Simulation summary

[PBEsol] monoclinic AuGeTe4 (C2/m, no. 12): elastic Debye temperature θD = 181.1 K
[optPBE-vdW] RbKAu2Se2 (P-3m1): lowest optical phonon frequency at Γ (imaginary shown as negative) = 32.94 cm-1
[r²SCAN] Cs2AlH5 (P4/mmm): average volume per atom = 20 Å^3/atom
[PET-OMat-S (machine-learned potential)] tetragonal Os6AlSi (P4/mmm, no. 123): lowest optical phonon frequency at Γ (imaginary shown as negative) = -76.83 cm-1
[LDA] rhombohedral WRu3C4 (R3m, no. 160) (remark: doubtful: it relaxed to a cell whose proportions differ from the given one's by over 8%): electronic DOS in a window of about ±0.2 eV centered on the Fermi energy = 0.437 states/eV per atom
[PBEsol+SOC] TiFeO3 (R3c): computed bandgap = 0.0 eV
[r²SCAN] trigonal GeSi5C5Sn (P3m1, no. 156), at 5 GPa: lowest optical phonon frequency at Γ (imaginary shown as negative) = 75.76 cm-1
[HSE06] delafossite AgAlO2 (R-3m, no. 166), (0001) in-plane biaxial strain of -0.5%: computed bandgap = 2.8 eV [observed: unstrained AgAlO2 (3-layer polytype, R-3m): band gap = 3.2 eV (powder, diffuse reflectance)]